Calculated properties

Task: estimate the PET-OMAD-S (machine-learned potential) result for Ti2TaSi3C6 (P3m1).
Answer: formation energy -0.11 eV per atom

Task: estimate the DFT (PBEsol) result for B2 AlIr (Pm-3m).
Answer: formation energy -0.92 eV per atom
Experimentally, AlIr (Pm-3m) has a formation enthalpy of -185.5 kJ/mol (powder, direct synthesis calorimetry).

Q: What does DFT (r2SCAN) give for Sn2KAsBr2 (P-6m2)?
A: The formation energy is -0.83 eV per atom.

Q: What does DFT (PBEsol) give for Ge2BiSbTe2Se3 (Cm) (remark: doubtful: it includes the strain energy of another functional's geometry)?
A: The formation energy is -0.15 eV per atom.

Task: estimate the DFT (PBE) result for Zr2BiNaO6 (C2/m).
Answer: formation energy -2.52 eV per atom

Task: estimate the DFT (PBE) result for TlMo3Te3 (P6_3/m).
Answer: formation energy -0.29 eV per atom

Task: estimate the PET-OMAD-S (machine-learned potential) result for Zr2AlN (P63/mmc).
Answer: formation energy -1.22 eV per atom

Q: What does PBE+D3(BJ) give for Ga2CS (R3m) (remark: doubtful: it includes the strain energy of another functional's geometry)?
A: The formation energy is -0.12 eV per atom.

Task: estimate the MACE-MPA-0 (machine-learned potential) result for ordered Ga0.8Al0.2P0.2As0.8 (I-4m2).
Answer: formation energy -0.39 eV per atom

Q: What does PBE+D3(BJ) give for BiSbSe2Te (R3m)?
A: The formation energy is -0.25 eV per atom.

Task: estimate the DFT (PBEsol) result for ZrGeSi (F222).
Answer: formation energy -0.65 eV per atom

Task: estimate the revTPSS result for HfZrNb2O8 (P422) (remark: doubtful: it includes the strain energy of another functional's geometry).
Answer: formation energy -2.90 eV per atom

Q: What does DFT (PBEsol) give for SnCSi10 (C222)?
A: The formation energy is 0.12 eV per atom.

Q: What does DFT (PBE) give for a sheet of W4TeSe7 (remark: doubtful: it includes the strain energy of another functional's geometry)?
A: The formation energy is -0.49 eV per atom.

Q: What does DFT (PBE) give for Cs2Y2Cd2TeSe5 (Amm2)?
A: The formation energy is -1.32 eV per atom.

Q: What does SevenNet-0 (machine-learned potential) give for orthorhombic BaSi2 (Pnma)?
A: The formation energy is -0.39 eV per atom.
As measured, it has a formation enthalpy of -36.6 kcal/mol, or -0.529 eV/atom (298 K).

Q: What does WC give for PbSnSi2 (P3m1)?
A: The formation energy is 0.32 eV per atom.

Task: estimate the DFT (r2SCAN) result for In2AlSc3N6 (Cm).
Answer: formation energy -1.25 eV per atom

Q: What does DFT (r2SCAN) give for Sc2BaB2O7 (R32)?
A: The formation energy is -3.17 eV per atom.

Q: What does DFT (PBEsol) give for In4N3Br3 (Cm)?
A: The formation energy is -0.10 eV per atom.

Task: estimate the DFT (PBEsol) result for NbHfO4 (I4_1/amd) (remark: doubtful: it includes the strain energy of another functional's geometry).
Answer: formation energy -2.95 eV per atom

Task: estimate the SevenNet-l3i5 (machine-learned potential) result for ordered Mg0.25Zn0.75Te (I-42m).
Answer: formation energy -0.58 eV per atom

Task: estimate the PET-OMat-S (machine-learned potential) result for GaIn2As3 (I-4m2).
Answer: formation energy -0.25 eV per atom

Task: estimate the SevenNet-0 (machine-learned potential) result for Au2InSnBi2 (R3m).
Answer: formation energy -0.13 eV per atom